With r2SCAN meta-GGA, we obtain for cubic Sc4CoRu7Sb4 (No. 215) (remark: the magnetic order is undecided) a maximum on-site magnetic moment of 1.36 μ_B, a Js of 0.05 T and a magnitude of the spin polarisation of the Fermi-level density of states of 77 %. Calculations on monoclinic Ba4CoFeN4 (No. 8) with r2SCAN meta-GGA (remark: the magnetic order is undecided) yield a maximum on-site magnetic moment of 2.33 μ_B, a Js of 0.00 T and an energy of the lowest non-ferromagnetic order relative to the ferromagnetic state of -183 meV per magnetic atom. Calculations on Ti2AuGa (Pmm2) with r2SCAN meta-GGA (remark: the magnetic order is undecided) yield a maximum on-site magnetic moment of 0.98 μ_B, a Js of 0.00 T, a magnitude of the spin polarisation of the Fermi-level density of states of 0.00 % and an energy of the lowest non-ferromagnetic order relative to the ferromagnetic state of -4 meV per magnetic atom. Calculations on MgNi10Fe14O32 (C2/m) with r2SCAN meta-GGA yield a maximum on-site magnetic moment of 3.85 μ_B, a Js of 0.00 T and an energy of the lowest non-ferromagnetic order relative to the ferromagnetic state of -254 meV per magnetic atom. With r2SCAN meta-GGA, we obtain for monoclinic Sr4Y4Mn2Fe3Zr3O24 (No. 9) a maximum on-site magnetic moment of 3.86 μ_B, a Js of 0.00 T and an energy of the lowest non-ferromagnetic order relative to the ferromagnetic state of -81 meV per magnetic atom. With r2SCAN+rVV10, we obtain for triclinic Cr2Mo2Te5 (No. 2) (remark: the magnetic order is undecided) a maximum on-site magnetic moment of 3.53 μ_B, a Js of 0.35 T, a magnitude of the spin polarisation of the Fermi-level density of states of 32 % and an energy of the lowest non-ferromagnetic order relative to the ferromagnetic state of 0.0 meV per magnetic atom. Calculations on Y2Mo2O7 pyrochlore with r2SCAN meta-GGA yield a maximum on-site magnetic moment of 1.14 μ_B, a Js of 0.34 T, a magnitude of the spin polarisation of the Fermi-level density of states of 100 % and an energy of the lowest non-ferromagnetic order relative to the ferromagnetic state of 30 meV per magnetic atom. With r2SCAN meta-GGA, we obtain for orthorhombic Cr2Si (No. 63) (remark: the magnetic order is undecided) a maximum on-site magnetic moment of 2.70 μ_B, a Js of 0.00 T and a magnitude of the spin polarisation of the Fermi-level density of states of 15 %. With r2SCAN+rVV10, we obtain for rhombohedral BiMnRhSe4 (No. 160) a maximum on-site magnetic moment of 4.32 μ_B, a Js of 0.00 T and an energy of the lowest non-ferromagnetic order relative to the ferromagnetic state of -4 meV per magnetic atom. With r2SCAN+rVV10, we obtain for tetragonal CoRhBi (No. 119) a maximum on-site magnetic moment of 2.11 μ_B, a Js of 0.00 T, a magnitude of the spin polarisation of the Fermi-level density of states of 0.00 % and an energy of the lowest non-ferromagnetic order relative to the ferromagnetic state of -46 meV per magnetic atom. With r2SCAN meta-GGA, we obtain for triclinic LiCo5Mn6Si12N24 (No. 1) a maximum on-site magnetic moment of 3.80 μ_B, a Js of 0.33 T, a magnitude of the spin polarisation of the Fermi-level density of states of 100 % and an energy of the lowest non-ferromagnetic order relative to the ferromagnetic state of -189 meV per magnetic atom. With r2SCAN+U+rVV10, we obtain for monoclinic Y2CoSnO6 (No. 11) a maximum on-site magnetic moment of 2.60 μ_B, a Js of 0.00 T and an energy of the lowest non-ferromagnetic order relative to the ferromagnetic state of -12 meV per magnetic atom. Calculations on triclinic CuSnO3 (No. 2) with r2SCAN+rVV10 yield a maximum on-site magnetic moment of 0.67 μ_B, a Js of 0.00 T and an energy of the lowest non-ferromagnetic order relative to the ferromagnetic state of -13 meV per magnetic atom. Calculations on tetragonal WFe4SiB2 (No. 140) with r2SCAN meta-GGA yield a maximum on-site magnetic moment of 2.30 μ_B, a Js of 0.00 T, a magnitude of the spin polarisation of the Fermi-level density of states of 0.00 % and an energy of the lowest non-ferromagnetic order relative to the ferromagnetic state of -67 meV per magnetic atom. Calculations on tetragonal Mn3Ni (No. 115) with r2SCAN meta-GGA (remark: the magnetic order is undecided) yield a maximum on-site magnetic moment of 3.63 μ_B, a magnitude of the spin polarisation of the Fermi-level density of states of 0.00 % and an energy of the lowest non-ferromagnetic order relative to the ferromagnetic state of -220 meV per magnetic atom. Calculations on orthorhombic YMnC2 (No. 38) with r2SCAN meta-GGA yield a maximum on-site magnetic moment of 2.52 μ_B, a Js of 0.57 T, a magnitude of the spin polarisation of the Fermi-level density of states of 23 % and an energy of the lowest non-ferromagnetic order relative to the ferromagnetic state of 25 meV per magnetic atom. Calculations on monoclinic CuZnV2O6 (No. 5) with r2SCAN+U (remark: the magnetic order is undecided) yield a maximum on-site magnetic moment of 1.48 μ_B, a Js of 0.10 T and an energy of the lowest non-ferromagnetic order relative to the ferromagnetic state of 0.0 meV per magnetic atom. When VAu4 (I4/m) is measured, the ordered moment is 1 μB (for V, pulsed-field magnetization) and the saturation moment per atom is 0.2 μB (approximate, one of several experimental values). Calculations on tetragonal VAu4 (No. 87) with r2SCAN meta-GGA yield a maximum on-site magnetic moment of 2.39 μ_B, a Js of 0.00 T, a magnitude of the spin polarisation of the Fermi-level density of states of 0.00 % and an energy of the lowest non-ferromagnetic order relative to the ferromagnetic state of -80 meV per magnetic atom. Calculations on tetragonal CrNbF6 (No. 139) with r2SCAN+U yield a maximum on-site magnetic moment of 3.11 μ_B, a Js of 0.00 T and an energy of the lowest non-ferromagnetic order relative to the ferromagnetic state of -25 meV per magnetic atom. Calculations on trigonal Si3S7 (No. 164) with r2SCAN+rVV10 yield a maximum on-site magnetic moment of 0.40 μ_B, a Js of 0.00 T and an energy of the lowest non-ferromagnetic order relative to the ferromagnetic state of -1 meV per magnetic atom. Calculations on cubic CrCoRuSi (No. 216) with r2SCAN meta-GGA yield a maximum on-site magnetic moment of 2.00 μ_B, a Js of 0.73 T, a magnitude of the spin polarisation of the Fermi-level density of states of 100 % and an energy of the lowest non-ferromagnetic order relative to the ferromagnetic state of 29 meV per magnetic atom. Calculations on monoclinic La2MgNiO5 (No. 11) with r2SCAN+U yield a maximum on-site magnetic moment of 1.66 μ_B, a Js of 0.00 T and an energy of the lowest non-ferromagnetic order relative to the ferromagnetic state of -82.1 meV per magnetic atom. Calculations on orthorhombic Ti17CrAl6 (No. 38) with r2SCAN meta-GGA yield a maximum on-site magnetic moment of 3.12 μ_B, a Js of 0.00 T, a magnitude of the spin polarisation of the Fermi-level density of states of 0.00 % and an energy of the lowest non-ferromagnetic order relative to the ferromagnetic state of -71 meV per magnetic atom. Calculations on hexagonal Ni2ZrGe (No. 194) with r2SCAN meta-GGA (remark: the magnetic order is undecided) yield a maximum on-site magnetic moment of 0.12 μ_B, a Js of 0.06 T, a magnitude of the spin polarisation of the Fermi-level density of states of 38 % and an energy of the lowest non-ferromagnetic order relative to the ferromagnetic state of 1 meV per magnetic atom.